Simulation summary

compound, space group, case, experiment, method, remark, result
Mg3PdGe4O12, P1, (001) surface, -, r2SCAN meta-GGA, may be polar, surface energy per unit area 1.01 J/m^2
Li2PbZnO4, No. 82, -, -, r2SCAN meta-GGA, -, optical dielectric constant calculated with r2SCAN 4.39
10 µm thick 2H-GaP layer with a doping concentration of 6 × 10¹⁵ cm⁻³, -, -, -, DFT (PBEsol), -, mixing energy relative to the binary end members 5.8 meV atom⁻¹
BaCu2AsF, No. 166, -, -, HSE06 hybrid DFT, -, calculated smallest valence-to-conduction band separation at the same k-point 0.85 eV; mass per unit volume 6.34 g/cm3
Li2SO4, I-42d, -, Li2SO4 (P21/c): volume 11.70 Å³/atom (diffraction), r2SCAN meta-GGA, -, V/N 10.5 Å³/atom
TmCuAs2, No. 139, (114) face, -, RPBE, "on (114), nearest to Cu", dissociative adsorption barrier of gas-phase H2 (RPBE) 0.65 eV; H2 dissociation TS energy (RPBE) 0.65 eV; RPBE energy of H2 fragments coadsorbed on neighboring sites 0.20 eV
cubic BaF2, No. 225, -, "formation enthalpy -287 kcal/mol (fluorite type, 298 K)", r2SCAN+rVV10, -, formation energy from the elements -4.22 eV atom⁻¹
La4C2Cl5, No. 71, -, -, r2SCAN+rVV10, -, V/N 24.5 Å³/atom